Calculated properties

When NaCaYF6 [P3] is calculated with hybrid DFT (HSE06), the K_HSE06 is 83 GPa, the elastic shear modulus μ at the HSE06 level is 45 GPa and the Young's modulus calculated with HSE06 is 115 GPa.

When ringwoodite (Mg2SiO4) is calculated with hybrid DFT (HSE06), the K_HSE06 is 191 GPa, the elastic shear modulus μ at the HSE06 level is 126 GPa and the Young's modulus calculated with HSE06 is 311 GPa. In the lab, it shows a bulk modulus of 184 GPa (single crystal, single-crystal X-ray compression) and a shear modulus of 119 GPa (single crystal, Brillouin scattering). In the lab, Mg2SiO4 (orthorhombic, Pnma) shows a Young's modulus of 201 GPa (polycrystal, 293 K, isotropic average from single-crystal data).

When Cs2AgBiCl6 double perovskite is calculated with hybrid DFT (HSE06), the K_HSE06 is 24 GPa, the elastic shear modulus μ at the HSE06 level is 8 GPa and the Young's modulus calculated with HSE06 is 22 GPa.

When TlPt2S3 [P-3m1] is calculated with hybrid DFT (HSE06), the K_HSE06 is 30 GPa, the elastic shear modulus μ at the HSE06 level is 18 GPa and the Young's modulus calculated with HSE06 is 44 GPa.

We ran hybrid DFT (HSE06) on orthorhombic NaOH [Cmcm] and found that its K_HSE06 is 39 GPa, its elastic shear modulus μ at the HSE06 level is 25 GPa and its Young's modulus calculated with HSE06 is 61 GPa.

We ran hybrid DFT (HSE06) on monoclinic K2Te5 [C2/m] and found that its K_HSE06 is 15 GPa, its elastic shear modulus μ at the HSE06 level is 7 GPa and its Young's modulus calculated with HSE06 is 18 GPa.

We ran hybrid DFT (HSE06) on calcite-type CdCO3 and found that its K_HSE06 is 100 GPa, its elastic shear modulus μ at the HSE06 level is 36 GPa and its Young's modulus calculated with HSE06 is 96 GPa. Experiment gives it a bulk modulus of 98 GPa (powder, 295 K, X-ray P-V data to 7.3 GPa).

We ran hybrid DFT (HSE06) on tolovkite (IrSbS) and found that its K_HSE06 is 160 GPa, its elastic shear modulus μ at the HSE06 level is 103 GPa and its Young's modulus calculated with HSE06 is 254 GPa.